Calculated properties

With PBE+U, we obtain for LiCrW$_2$O$_8$ (C2/c) an a-axis length of 9.382 Å, a lattice parameter b of 11.48 Å, a unit-cell edge length c of 5.020 Å and a conventional unit cell angle β of 91.20 deg.

Calculations on gallium antimonide-I with PBE yield an a-axis length of 6.217 Å, a mass density of 5.293 g/cc and a nearest-neighbor distance averaged over all atoms of 2.692 Å. As measured, it has a = 6.1 Å (cubic) and a density of 5.613 g/cm³ (zincblende).

With MACE-MPA-0+D3(BJ) (machine-learned potential), we obtain for MgZn$_5$S$_6$ (P3m1) an E$_f$ of -1.0 eV/atom.

Calculations on PbSiS3 (No. 161) (uniaxial strain ε = -1% along [0001]) with PBEsol yield a calculated minimum direct energy gap of 1.348 eV.

With PBEsol, we obtain for Sr$_2$Ti$_2$Sb$_2$OF$_2$ (I4/mmm) an E$_f$ of -2.3 eV/atom.

With PBEsol, we obtain for TiWO$_5$ (I4mm) a mass density of 4.255 g/cc, a nearest-neighbor distance averaged over all atoms of 1.849 Å, an a-axis length of 5.132 Å, a unit-cell edge length c of 9.239 Å and an average Ti-site bond length (5 nearest neighbors) of 1.882 Å.

With PBE, we obtain for Pt$_7$NiGeSi$_7$ (Pm) a distance from silicon to the closest atom in its first coordination shell of 2.367 Å and a longest Si bond length in the first coordination shell of 2.940 Å.

With PET-MAD-S 1.6 (machine-learned potential), we obtain for CuInTe2 (C2/m) a shear modulus (VRH average) of 18.57 GPa, a polycrystalline Young's modulus (Hill) of 50.13 GPa, a Poisson's ratio (Voigt–Reuss–Hill average) of 0.349, a polycrystalline longitudinal sound velocity of 3.324 km s⁻¹, a shear sound speed (polycrystalline) of 1.599 km s⁻¹ and a Debye temperature Θ$_D$ from the average sound velocity of 183.6 K. Measurements on CuInTe2 (I-42d) find a longitudinal speed of sound of 3.52 km/s (at room temperature, by ultrasonic pulse-echo, on a polycrystal), a transverse speed of sound of 1.85 km/s (at room temperature, by ultrasonic pulse-echo, on a polycrystal) and a Debye temperature of 191.4 K (low-temperature limit). Measurements on CuInTe2 (chalcopyrite, I-42d) find a Young's modulus of 64 GPa (ultrasound). Measurements on CuInTe2 (I-42d) find a Poisson's ratio of 0.313.

With rev-vdW-DF2, we obtain for ordered W$_{0.5}$Mo$_{0.5}$O$_3$ (Pm) (sheared by +2.25% between the [100] and [010] axes) a strain energy per atom of 1.461 meV/atom and a shear stress of 1.634 GPa.

Calculations on Ga2GeSiO7 (Cm) with r²SCAN yield a CBM effective mass of 0.33 m0.

With PET-OMat-S (machine-learned potential), we obtain for K$_2$Li$_2$TeSe$_3$ (P3m1) (pressurized to 0.5 GPa) an average volume per atom of 29 Å3/atom.

With optB88-vdW, we obtain for ordered In$_{0.5}$Ga$_{0.5}$S (P$\bar{6}$m2) a bulk elastic modulus of 29 GPa.